TiSiO4 in Cmmm by r²SCAN (remark: without LO-TO splitting) -> highest-frequency Γ mode without LO–TO splitting 874 1/cm
1T-HfS2, -3% biaxial strain in the (0001) plane by LDA (remark: without LO-TO splitting) -> highest-frequency Γ mode without LO–TO splitting 358 1/cm; vs experimental value: unstrained HfS2 (P-3m1): highest zone-centre phonon 336 cm⁻¹ (single crystal, Raman scattering)